Calculated properties

* tetragonal Mg₂ZnSSe₂ (I-4m2), As_Zn, 20% As-doped: r2SCAN meta-GGA length of lattice vector a 4.171 Å, lattice constant c 16.78 Å, average bond length at the dopant site (4 nearest neighbors) 2.691 Å, relative change in mean atomic volume 1.906 %
* monoclinic GaAlPSb (Cm), neutral P_Sb, biaxially strained by -1.5% in the (10-10) plane (ordered-cell indices), supercell of 36 atoms, chemical potentials of the pure elements: SevenNet-l3i5+D3(BJ) (machine-learned potential) formation energy E_f -0.85 eV
* hexagonal CaIn₂P₂ (P6₃/mmc), (11-20) surface, t_film = 4.0 Å: DFT (PBEsol) CBM depth below vacuum 3.49 eV
* monoclinic Ge₂SiP₃ (Cm): SevenNet-l3i5+D3(BJ) (machine-learned potential) volume 19.9 Å³/atom
* trigonal In₂Al₄NAs₅ (P3m1), neutral v_As (site 2 of 5), 36-atom host supercell: PBE+rVV10L theoretical gap between the highest occupied and lowest unoccupied levels 0.000 eV
* AgAuIn2O4 (P-6m2), (11-20) surface, 6.6 Å film: r2SCAN meta-GGA (remark: doubtful: it includes the strain energy of another functional's geometry) surface energy 1.00 J m-2
* orthorhombic MnP (Pnma), (001) surface, 11.7 Å film: DFT (PBE) average nearest-neighbor distance 2.271 Å, film thickness measured between the outermost atomic centers 10.94 Å, minimum nearest-neighbour distance 2.251 Å
* magnesia: SevenNet-0 (machine-learned potential) volume 9.6 Å³/atom [measured: volume 9.34 Å³/atom (diffraction)]
* W2Mo2S5Se3 (P3m1), neutral S vacancy (site 4 of 5), 36-atom cell, from the pure elements: r2SCAN+rVV10 (remark: doubtful: it includes the strain energy of another functional's geometry) formation energy E_f 3.61 eV
* B2 ruthenium aluminide (Pm-3m): PET-MAD-S 1.6 (machine-learned potential) volume 13.2 Å³/atom [measured: volume 13.39 Å³/atom (diffraction)]
* trigonal Cd₂ZnS₂Se (P3m1), Ga_Zn, on 1 of 4 sublattice sites: DFT (PBE) energy of substitution 0.85 eV
* GaAlB4N6 (P3m1): DFT (PBE) bulk modulus 271 GPa
* tetragonal ordered Ta₀.₅Nb₀.₅C (P4/mmm): WC D(E) averaged from about 0.2 eV below to about 0.2 eV above EF 0.336 states/eV per atom, avg. Fermi velocity vF 8.639 10⁵ m/s
* trigonal ordered Ge₁.₅Si₁.₅N₄ (P3), neutral v_N (site 3 of 8), 28 atoms per supercell, pure elements as reference: DFT (PBEsol) (remark: doubtful) formation energy E_f 5.61 eV
* orthorhombic CdAs (Pbca), (001) surface, t_film = 8.2 Å: DFT-LDA CBM depth below vacuum 4.04 eV
* trigonal In₃Ga₃As₄Sb₂ (P3m1), Te_Sb (next to 4 Ga), on 1 of 6 sublattice sites: PET-OMat-S (machine-learned potential) energy of substitution -0.15 eV